Benchmark for C6H12O6Re2S2 (P-1)

Volume: calculated: rVV10 10.95 Å³/atom; DFT-LDA 10.24 Å³/atom; r²SCAN+rVV10 10.9 Å³/atom; vdW-DF-cx 11.14 Å³/atom | experiment: 11.32 Å³/atom (173 K, diffraction)